First-principles data

tetragonal HoLa₂O₄Cl (space group P4/mmm, tetragonal) was studied in SCAN+rVV10, where its volume equals 18 Å³ per atom.
Within HSE, orthorhombic MnPtNi₄ (space group Cmmm, orthorhombic) is found to have a volume of 13 Å³ per atom.
Within r²SCAN, trigonal Gd₂CN₂O₂ (space group P3̄m1, trigonal) is found to have a volume of 15 Å³ per atom.
Within SCAN, tetragonal Pb₂GeSiP₄ (space group I4̄, tetragonal) (at the lattice parameters of Hg₂GeSiP₄) is found to have an electronic density of states near the Fermi level (within about 0.2 eV) of 0.249 states/eV per atom.
PbGeSeO6 (space group P312) was studied in MACE-MPA-0 (machine-learned potential), where its VRH shear modulus G equals 47.60 GPa, its isotropic Young's modulus in the Voigt–Reuss–Hill (VRH) scheme equals 123.6 GPa, its stiffness matrix element C11 equals 228.3 GPa, its stiffness matrix element C12 equals 99.71 GPa, its stiffness matrix element C13 equals 51.14 GPa and its stiffness matrix element C33 equals 123.0 GPa.
Within r²SCAN, TlSe-type InGaSe₂ (external pressure of 2 GPa) is found to have a unit-cell parameter a of 7.928 Å, a c-axis length of 6.258 Å, a theoretical density of 5.783 g/cm³, an avg. NN distance rNN of 2.598 Å, a minimum distance from Se to its nearest neighbors of 2.421 Å and a first-shell Se bond distance (max.) of 2.421 Å. In experiments on InGaSe2 (I4/mcm) at ambient pressure, a = 8.051, c = 6.317 Å (X-ray diffraction).
rock-salt InN (space group Fm-3m) was studied in LDA, where its volume equals 12 Å³ per atom. Measurements on InN (P63mc) find a volume of 15.39 Å³/atom (diffraction).
Within PET-OMat-S (machine-learned potential), BiNbO4 (space group P-1) (-0.5% biaxial strain in the (010) plane) is found to have an elastic strain energy of 0.381 meV per atom and an avg. in-plane stress (+ = tension) of -0.832 GPa.
Within EAM (force field), orthorhombic Ta₉Cu (space group Cmmm, orthorhombic) (external pressure of 4.5 GPa) is found to have a volume of 17 Å³ per atom.
tetragonal LaNi₄Al₂ (space group I4/mmm, tetragonal) was studied in GGA-PBEsol, where its volume equals 14 Å³ per atom.
TiZnCd2 (space group P4/mmm) (on the lattice of TiZnIn2) was studied in HSE03, where its computed Eg equals 0.0 eV.
Within r²SCAN, trigonal Sc₃TiAl₂O₉ (space group P3̄m1, trigonal) is found to have a theoretical density of 4.137 g/cm³, an avg. NN distance rNN of 1.926 Å, a unit-cell parameter a of 5.198 Å, a c-axis length of 6.530 Å and a mean bond length between the Sc site and its 12 nearest neighbours of 2.608 Å.